Ir₂Mg₂Sr (100) surface in I4/mmm, No. 139, thickness t = 13.1 Å; DFT-PBEsol; WF 3.8 eV
Ir₇Cr in Fm3̄m, No. 225, Au atom occupying an Ir lattice site (next to 12 Ir), substitution level 1/28; DFT-PBEsol; DOS near EF (about ±0.4 eV) 0.853 states/eV per atom; spin polarization near the Fermi level 13.71 %; largest atomic spin magnetic moment 1.822 Bohr magnetons
β-quartz germanium dioxide; DFT (LDA) (remark: doubtful: it includes the strain energy of another functional's geometry); formation enthalpy -1.7 eV atom⁻¹ [experiment: GeO2 (phase not stated): formation enthalpy = -580 kJ/mol (298 K)]
InCdSbSe (112̄0) surface in R3m, No. 160, thickness t = 13.4 Å; TASK; conduction band minimum below the vacuum level 3.5 eV
Bi2O3 in P31c; DFT-PBEsol; formation enthalpy -1.3 eV atom⁻¹ [experiment: Bi2O3 (P21/c): formation enthalpy = -138 kcal/mol, or -1.2 eV/atom (298 K)]
ZnIr₂Sc₃ in P4/mmm, No. 123; DFT-PBEsol; calculated band gap 0.0 eV
NiMoTiHf in P4mm, No. 99, neutral Ti-site vacancy, 32-atom cell, chemical potentials of the pure elements; DFT-PBEsol; defect formation energy 3.3 eV
rock-salt gallium arsenide; DFT-PBEsol; mean atomic volume 19 Å³/atom [experiment: GaAs (F-43m): volume = 22.59 Å³/atom (diffraction)]
Al₄In₂As₃Sb₃ in P1, No. 1; DFT (r2SCAN); lattice parameter a 4.283 angstrom; lattice parameter b 7.427 angstrom; cell length c 11.33 angstrom
Bi₂YLa₅Te₄ in C2, No. 5; DFT-PBEsol; vL (polycrystal) 3.657 km/s; polycrystalline shear wave velocity 1.966 km/s; θD from elastic constants 204.3 K
CrKCs₂Br₆ (110) surface in Fm3̄m, No. 225, thickness t = 7.9 Å; r²SCAN+rVV10 (remark: doubtful: it includes the strain energy of another functional's geometry); surface formation energy 0.2 J/m²
Sr2OTe in Cmcm, (110) surface, 4.1 Å film; DFT-PBEsol; surface formation energy 0.5 J/m²
Zr4ZnSb in P4/mcc, (101) surface, 4.3 Å film; DFT (r2SCAN); WF 3.8 eV
Sm₂CN₂O₂, thin film exposing the (112̄0) face, thickness ≈ 10 Å; DFT-PBEsol; WF 3.7 eV
SnCuAg₂Se₄ in I4̄, No. 82, neutral Sn-site vacancy, 32-atom cell, chemical potentials of the pure elements; DFT-PBEsol; defect formation energy 3.4 eV
ScSbSe₃, Pb atom occupying a Sb lattice site in a sheet, substitution level 1/4; r²SCAN+rVV10 (remark: doubtful); WF 6.0 eV
TiZrI₄, two-dimensional structure; HISS; calculated largest gap near EF 0.698 eV; calculated HOMO-LUMO energy gap ΔEHL 0.698 eV
RuCrNbTa in P4mm, No. 99; DFT (r2SCAN); lattice parameter a 3.112 angstrom; cell length c 6.263 angstrom; density ρ 11.69 g/cm³; nearest-neighbor distance averaged over all atoms 2.681 angstrom; separation of the closest pair of atoms 2.663 angstrom
Al₃Cu₃Ir₂ in P3m1, No. 156, neutral Ir-site vacancy (next to 4 Al and 7 Cu), 32 atoms per supercell; DFT (r2SCAN); average displacement of first-nearest-neighbor atoms away from the defect site -0.090 angstrom; maximum displacement of a host atom from its unrelaxed position 0.255 angstrom
GeHfO₃ (112̄0) surface in R3m, No. 160, thickness t = 11.5 Å; DFT-PBEsol; conduction band minimum below the vacuum level 2.7 eV
AgRhCa₂N in P4/mmm, No. 123, Sr atom occupying a Ca lattice site, substitution level 1/12; DFT-PBEsol; DOS near EF (about ±0.4 eV) 0.377 states/eV per atom
TiSi₃O₈ in Immm, No. 71; DFT (r2SCAN); formation enthalpy -3.0 eV atom⁻¹
TaMo7 in R-3m, (10-10) surface, 6.4 Å film; HSE12s; DOS near EF (about ±0.2 eV) 0.679 states/eV per atom
Sn₄HfSSe₉ in Cm, No. 8; r²SCAN+D3(BJ); formation enthalpy -0.7 eV atom⁻¹
cadmium diarsenide (100) surface in Pna2₁, No. 33, thickness t = 10.3 Å; HISS; conduction band minimum below the vacuum level 3.2 eV
SnKFBr₂ in P2₁/m, No. 11, two-dimensional structure, 2 monolayers; SCAN; ionisation energy 6.1 eV
MoB in I41/amd; hybrid DFT (HSE06) (remark: doubtful: it includes the strain energy of another functional's geometry); formation enthalpy -0.6 eV atom⁻¹ [experiment: formation enthalpy = -104 kJ/mol (at 298 K)]
Ca2GaAl2 in C2/m; PBEsol+D3; DOS near EF (about ±0.4 eV) 0.481 states/eV per atom
ZnNi₁₂Sb₃ in P4/mmm, No. 123; r²SCAN+rVV10; formation enthalpy -0.1 eV atom⁻¹
AuIr₂La₃Mg₃ (101̄0) surface in P6̄2m, No. 189, thickness t = 19.6 Å; HISS; DOS near EF (about ±0.2 eV) 0.514 states/eV per atom
SrCaO4 in C2/m, (010) surface, 4.7 Å film; hybrid DFT (HSE06); ionisation energy 4.6 eV
Co₃Ru₃Ta₂ in Pmm2, No. 25, Ga atom occupying a Co lattice site (site 1 of 2), substitution level 1/12; hybrid DFT (HSE06); DOS near EF (about ±0.4 eV) 0.603 states/eV per atom